NbHfCN (space group P3m1); PBEsol; E_form: -1.21 eV per atom
Sn₃Si₂GeC₆ (space group Cm); SCAN (remark: doubtful: it includes the strain energy of another functional's geometry); E_form: 0.49 eV per atom
rock salt sodium fluoride (space group Fm-3m); PET-MAD-S 1.6 (machine-learned potential); E_form: -2.97 eV per atom [experimental value: formation enthalpy -576.6 kJ/mol (villiaumite)]
BiSbSe₃ (space group Pnma); r2SCAN (remark: doubtful: it includes the strain energy of another functional's geometry); E_form: -0.35 eV per atom
Be₅MgB₄O₁₂ (space group P2/m); PBEsol; E_form: -2.45 eV per atom
Ag₃CuRu₄ (space group R-3m); PBEsol; E_form: 0.51 eV per atom
fluorite-type cobalt disilicide (space group Fm-3m); PBEsol; E_form: -0.58 eV per atom [experimental value: formation enthalpy -98.7 kJ/mol (powder, 298 K, Knudsen effusion mass spectrometry)]
PtSn₂S₂Se₄ (space group Cm); PBE+D3(BJ); E_form: -0.42 eV per atom
B₄N₂PAs (space group P3m1); SevenNet-0 (machine-learned potential) (remark: doubtful: it relaxed to a cell whose proportions differ from the given one's by over 8%); E_form: -0.18 eV per atom
pyrite-type platinum diantimonide; PET-MAD-S 1.6 (machine-learned potential); E_form: -0.52 eV per atom [experimental value: formation enthalpy -159.6 kJ/mol (powder, high-temperature direct synthesis calorimetry)]
Al₂CuPt (space group P2₁); MACE-MPA-0 (machine-learned potential); E_form: -0.66 eV per atom
HfGeSi₄N₈ (space group R3m); PBEsol (remark: doubtful: it includes the strain energy of another functional's geometry); E_form: -0.85 eV per atom
Ga₄As₃Sb (space group Cm); SevenNet-l3i5 (machine-learned potential); E_form: -0.26 eV per atom
RuLaSrBaO₆ (space group R3); optB88-vdW; E_form: -2.77 eV per atom
Pt₄Si₃Ge (space group Pm); MACE-MPA-0 (machine-learned potential); E_form: -0.64 eV per atom
Nb₂Ta₂AsP₃ (space group Pmm2); AM05 (remark: doubtful: it includes the strain energy of another functional's geometry); E_form: -0.96 eV per atom